{"formula": "BaZn", "sg": "Pm-3m", "xc": "SevenNet-0 (machine-learned potential)", "atomic volume [Å³/atom]": 35}
{"formula": "Ag3 Br1 S1", "sg": "R3, #146", "xc": "PET-MAD-S 1.6 (machine-learned potential)", "formation enthalpy [eV per atom]": -0.3}
{"formula": "Cs6 Se6 Sn1 Zn1", "sg": "Cm, #8", "xc": "PET-OMat-S+D3(BJ) (machine-learned potential)", "B_0 [GPa]": 15}
{"formula": "Ge1 Sc1 Zn1", "sg": "P-62m, #189", "xc": "PET-OMat-S (machine-learned potential)", "formation enthalpy [eV per atom]": -0.5}
{"formula": "Co2 O8 Ti1 W1", "sg": "Amm2, #38", "xc": "HSE06", "remark": "not the ground state", "maximum local spin moment [μB]": 2.956}
{"formula": "As1 F1 Sr2", "sg": "P4/mmm, #123", "case": "(001)-plane biaxial strain: -3%", "xc": "PBEsol", "cell parameter a [angstrom]": 4.848, "unit-cell edge length c [angstrom]": 4.109, "theoretical density [g cm⁻³]": 4.628, "mean nearest-neighbour distance [angstrom]": 2.612, "min. As–1NN distance [angstrom]": 3.177, "d_max from As to its first coordination shell [angstrom]": 3.177}
{"formula": "Cd1 Pb1 Zn2", "sg": "F-43m, #216", "xc": "revPBE", "formation enthalpy [eV per atom]": 0.3}
{"formula": "MgZnCl4", "sg": "C2/m", "case": "+1.6% biaxial strain in the (100) plane", "xc": "MACE-MPA-0+D3(BJ) (machine-learned potential)", "atomic volume [Å³/atom]": 22}
{"formula": "ordered Ga₀.₅Al₀.₅N", "sg": "Cm, #8", "xc": "r2SCAN", "calculated bandgap [eV]": 3.4}
{"formula": "Al1 O6 Sn2 Ta1", "sg": "P4/mmm, #123", "xc": "MACE-MPA-0 (machine-learned potential)", "atomic volume [Å³/atom]": 12}
{"formula": "Si2 Ti1", "sg": "I4/mmm, #139", "measured": "Si2 Ti1 (Fddd): volume = 14.14 Å³/atom (diffraction)", "xc": "LDA", "atomic volume [Å³/atom]": 14}
{"formula": "galena (PbS)", "case": "relaxed from the rocksalt structure", "measured": "volume = 26.15 Å³/atom (diffraction)", "xc": "PET-MAD-S 1.6 (machine-learned potential)", "atomic volume [Å³/atom]": 27}
{"formula": "ferroelectric LiNbO₃", "measured": "volume = 10.62 Å³/atom (diffraction)", "xc": "PBEsol", "atomic volume [Å³/atom]": 11}
{"formula": "Ag4FeCo3O8", "sg": "R-3m", "xc": "r2SCAN", "magnetic moment per atom [μB/atom]": 0.3}
{"formula": "Al1 Li2 Ni3 O6", "sg": "C2, #5", "xc": "PBE+U", "formation enthalpy [eV per atom]": -1.9}
{"formula": "ordered In₀.₅Ga₀.₅Te", "case": "freestanding sheet", "xc": "PBE+D3(BJ)", "remark": "without LO-TO splitting", "highest phonon wavenumber at q = 0 (without LO–TO splitting) [cm-1]": 243}
{"formula": "Ge1 Hg1 Mg1 O6 Sn1", "sg": "R3, #146", "xc": "PBEsol", "atomic volume [Å³/atom]": 11}
{"formula": "Ge2SSe", "sg": "P21/m", "case": "-0.8% uniaxial strain along [100]", "measured": "unstrained Ge2SSe (alloy, Pnma): band gap = 1.28 eV (optical absorption)", "xc": "PBE", "calculated bandgap [eV]": 0.9}
{"formula": "Li2HSCl", "sg": "Imma", "xc": "PBEsol", "hole conductivity effective mass (directional harmonic mean) [mₑ]": 1.329, "G_H [GPa]": 4.47, "E_VRH [GPa]": 12.11, "maximum zone-centre phonon frequency ω_max of the modelled cell [cm-1]": 2628, "VRH Poisson's ratio": 0.355, "longitudinal wave velocity of the polycrystalline aggregate [km/s]": 3.674}
{"formula": "SrTiSi2", "sg": "Pmc21", "case": "at 2 GPa", "xc": "PBEsol", "d_max from Si to its first coordination shell [angstrom]": 2.608, "change in cell volume [%]": -3.397}
{"formula": "As2 Na1 Sn2", "sg": "R-3m, #166", "case": "P = 3 GPa", "measured": "As2 Na1 Sn2 (R-3m) at ambient pressure: volume = 25.55 Å³/atom (diffraction)", "xc": "PBEsol", "atomic volume [Å³/atom]": 24}
{"formula": "Cd2 S1 Se3 Sn2", "sg": "Pm, #6", "xc": "LDA", "remark": "doubtful: it includes the strain energy of another functional's geometry", "formation enthalpy [eV per atom]": -0.4}
{"formula": "15R-ZnS", "sg": "R3m", "case": "-1.2% uniaxial strain along [11-20]", "measured": "unstrained ZnS (phase not stated): band gap = 3.8 eV (298 K)", "xc": "PBE", "calculated bandgap [eV]": 2.1}
{"formula": "Ga1 In1 S1 Se1", "case": "freestanding sheet", "xc": "LDA", "electron affinity (EA) [eV]": 4.6}
{"formula": "LiHg3O2", "sg": "R-3m", "xc": "PBEsol", "softest optical mode frequency at q = 0 (negative if unstable) [cm-1]": -202.5}
{"formula": "Al2 Co1 Mn1", "sg": "P4/mmm, #123", "case": "(110)-plane biaxial strain: -1.2%", "xc": "MACE-MPA-0 (machine-learned potential)", "atomic volume [Å³/atom]": 12}
{"formula": "Al1 F6 K1 Ni1", "sg": "Imma, #74", "xc": "PBE+U", "cell parameter a [angstrom]": 7.097, "unit-cell parameter b [angstrom]": 7.131, "unit-cell edge length c [angstrom]": 10.05}
{"formula": "Ag1 Cu2 Ti3", "sg": "Pmmn, #59", "xc": "MACE-MPA-0 (machine-learned potential)", "atomic volume [Å³/atom]": 15}
{"formula": "Mo1 Si6 W2", "sg": "C222, #21", "case": "(001)-plane biaxial strain: +2%", "xc": "PBE", "cell parameter a [angstrom]": 4.705, "unit-cell parameter b [angstrom]": 8.158, "unit-cell edge length c [angstrom]": 6.549, "theoretical density [g cm⁻³]": 8.351, "mean nearest-neighbour distance [angstrom]": 2.562, "min. W–1NN distance [angstrom]": 2.579}
{"formula": "ScInSiGeO7", "sg": "C2", "case": "C2 order with 100% unlike pairs", "xc": "SevenNet-l3i5 (machine-learned potential)", "atomic volume [Å³/atom]": 13}
{"formula": "ordered Si₀.₅Ge₀.₅", "sg": "P6₃/mmc, #194", "case": "+2.4% uniaxial deformation along [11-20]", "measured": "Si0.5Ge0.5 (diamond-type random alloy, Fd-3m): highest zone-centre phonon = 490 cm⁻¹ (film, 300 K, Raman scattering)", "xc": "PBEsol", "remark": "without LO-TO splitting", "highest phonon wavenumber at q = 0 (without LO–TO splitting) [cm-1]": 470}
{"formula": "Ge3Si", "sg": "P3m1", "case": "+1.5% biaxial strain in the (0001) plane, other dimensions held", "xc": "r2SCAN", "remark": "without LO-TO splitting", "highest phonon wavenumber at q = 0 (without LO–TO splitting) [cm-1]": 397}